DFT results

MnNiP in P-62m, +1.6% biaxial strain in the (11-20) plane, other dimensions held by GGA-PBE → density of electronic states g(E) within roughly 0.2 eV on either side of the Fermi level 0.631 states/eV per atom, spin polarization around the Fermi energy -40.56 %, largest atomic spin magnetic moment 2.744 Bohr magnetons
Nb2AlCN2 in I4mm by GGA-PBEsol → density of electronic states g(E) within roughly 0.2 eV on either side of the Fermi level 0.267 states/eV per atom
B2 YRh in Pm-3m by GGA-PBE (remark: doubtful) → density of electronic states g(E) within roughly 0.2 eV on either side of the Fermi level 0.565 states/eV per atom, average v_F 4.853 10⁵ m/s
CsCl-type ruthenium monosilicide in Pm3̄m, using the RuAl cell parameters by r2SCAN meta-GGA → density of electronic states g(E) within roughly 0.2 eV on either side of the Fermi level 0.128 states/eV per atom
NiRu in P4/mmm by GGA-PBEsol → density of electronic states g(E) within roughly 0.2 eV on either side of the Fermi level 1.425 states/eV per atom, average v_F 3.585 10⁵ m/s
face-centered cubic cobalt metal by GGA-PBE → density of electronic states g(E) within roughly 0.2 eV on either side of the Fermi level 1.189 states/eV per atom, average v_F 3.695 10⁵ m/s, spin polarization around the Fermi energy -74.44 %, Hill-averaged shear modulus G_H 101.1 GPa, polycrystalline Young's modulus (Hill) 261.4 GPa, second-order elastic constant C11 291.3 GPa [measured: Young's modulus = 199.7 GPa (β (fcc), 298 K), C11 = 225 GPa (298 K); Co (P63/mmc): shear modulus = 76.3 GPa]
Ge₄C in Imma, using the Si₄C cell parameters by GGA-PBEsol → density of electronic states g(E) within roughly 0.2 eV on either side of the Fermi level 0.185 states/eV per atom
Co₂SiGe in Pmc2₁ by LAK → density of electronic states g(E) within roughly 0.2 eV on either side of the Fermi level 0.597 states/eV per atom
D023 hafnium trialuminide by vdW-DF-cx → density of electronic states g(E) within roughly 0.2 eV on either side of the Fermi level 0.287 states/eV per atom
Ti₃Pt₃Ga₂B in Amm2 by GGA-PBEsol → density of electronic states g(E) within roughly 0.2 eV on either side of the Fermi level 0.796 states/eV per atom
MoHfCN in I-4m2 by MS2 → density of electronic states g(E) within roughly 0.2 eV on either side of the Fermi level 0.463 states/eV per atom
Ta₂Nb₂AsP₃ in C2, +2% [100] uniaxial strain by DFT-LDA (remark: doubtful) → density of electronic states g(E) within roughly 0.2 eV on either side of the Fermi level 0.103 states/eV per atom
Ti₄CN₃ in C2/m, +1.6% [100] uniaxial strain by DFT-LDA → density of electronic states g(E) within roughly 0.2 eV on either side of the Fermi level 0.359 states/eV per atom, E_strained − E_unstrained 3.583 meV per atom, σ_uniaxial (tensile > 0) 7.628 GPa
LiAg₂Al in Fm3̄m, using the LiAg₂In cell parameters by GGA-PBEsol → density of electronic states g(E) within roughly 0.2 eV on either side of the Fermi level 0.294 states/eV per atom, average v_F 11.64 10⁵ m/s, Hill-averaged shear modulus G_H 24.46 GPa, polycrystalline Young's modulus (Hill) 61.64 GPa, second-order elastic constant C11 57.32 GPa, second-order elastic constant C12 35.59 GPa
CoMg in P6̄m2 by optB86b-vdW → density of electronic states g(E) within roughly 0.2 eV on either side of the Fermi level 1.338 states/eV per atom, average v_F 2.385 10⁵ m/s, spin polarization around the Fermi energy -64.08 %, largest atomic spin magnetic moment 1.297 Bohr magnetons
CrWN₂ in R3̄m, using the CrNbN₂ cell parameters by GGA-PBEsol → density of electronic states g(E) within roughly 0.2 eV on either side of the Fermi level 0.688 states/eV per atom, average v_F 4.271 10⁵ m/s, spin polarization around the Fermi energy 17.28 %, largest atomic spin magnetic moment 1.964 Bohr magnetons
Ge₂SiC₃ in P3m1 by r2SCAN+rVV10 → density of electronic states g(E) within roughly 0.2 eV on either side of the Fermi level 0.186 states/eV per atom
Sr₂TaSnO₆ in P4/mmm, at a pressure of 5 GPa by r2SCAN meta-GGA → density of electronic states g(E) within roughly 0.2 eV on either side of the Fermi level 0.349 states/eV per atom
Zn3SeTe2 in I4/mmm by GGA-PBE → density of electronic states g(E) within roughly 0.2 eV on either side of the Fermi level 0.398 states/eV per atom
Li₂SmNd in Fm3̄m by r2SCAN meta-GGA → density of electronic states g(E) within roughly 0.2 eV on either side of the Fermi level 3.872 states/eV per atom, average v_F 0.859 10⁵ m/s, spin polarization around the Fermi energy 81.53 %, largest atomic spin magnetic moment 5.966 Bohr magnetons
Sb₂S₂Te in I4/mmm by r2SCAN+D3(BJ) (remark: doubtful) → density of electronic states g(E) within roughly 0.2 eV on either side of the Fermi level 0.102 states/eV per atom
Ta₃Nb₂C₅ in Cm, uniaxially strained by +1.5% along [001], zero transverse strain by GGA-PBEsol → density of electronic states g(E) within roughly 0.2 eV on either side of the Fermi level 0.826 states/eV per atom, E_strained − E_unstrained 3.403 meV per atom, σ_uniaxial (tensile > 0) 6.335 GPa
BiRuO₃ in R3m, using the BiAlO₃ cell parameters by LDA+U → density of electronic states g(E) within roughly 0.2 eV on either side of the Fermi level 0.672 states/eV per atom
LiGaGe in P6₃mc, -1% (0001) biaxial strain by GGA-PBEsol (remark: doubtful) → density of electronic states g(E) within roughly 0.2 eV on either side of the Fermi level 0.071 states/eV per atom